DFT results

Q: What does rev-vdW-DF2 give for the (101) surface of Ba3In2O6 (I4/mmm) (8.2 Å film)?
A: The ionization potential is 4.7 eV.

Task: estimate the PBE0 result for a neutral titanium-site vacancy in rutile (titanium(IV) oxide) (24-atom simulation cell) (remark: doubtful).
Answer: calculated widest gap near the Fermi level 2.070 eV
Experiment gives undoped TiO2 (rutile, P42/mnm) a band gap of 3.03 eV.

Task: estimate the r²SCAN result for a neutral aluminum-site vacancy in ordered Sc₀.₇₅Al₀.₂₅N (Cmmm) (32-atom simulation cell).
Answer: calculated widest gap near the Fermi level 0.720 eV and calculated gap between filled and empty levels 0.000 eV

Task: estimate the PET-OMat-S (machine-learned potential) result for a neutral hafnium-on-zirconium antisite (site 1 of 2) in ordered Hf₀.₂Zr₀.₈N (R3̄m) (30-atom supercell, elemental reference states).
Answer: defect formation energy 0.0 eV

Q: What does rSCAN give for a neutral ruthenium-site vacancy in marcasite-type ruthenium diarsenide (Pnnm) (24-atom simulation cell)?
A: The calculated gap between filled and empty levels is 0.021 eV.

Q: What does GGA-PBE give for Sn₂GeSiO₈ (I4̄)?
A: The calculated widest gap near the Fermi level is 1.682 eV and the calculated gap between filled and empty levels is 1.682 eV.

Task: estimate the GGA-PBE result for a neutral Sb-on-Ni antisite in NiSbSe4 (P2/m) (24-atom cell).
Answer: density of states within about 0.4 eV of the Fermi level 0.487 states/eV per atom

Task: estimate the AM05 result for an ordered TaAs₀.₅P₀.₅(112̄0) slab (P6̄m2) (5.0-Å-thick slab) (remark: doubtful: it includes the strain energy of another functional's geometry).
Answer: surface energy 2.3 J/m²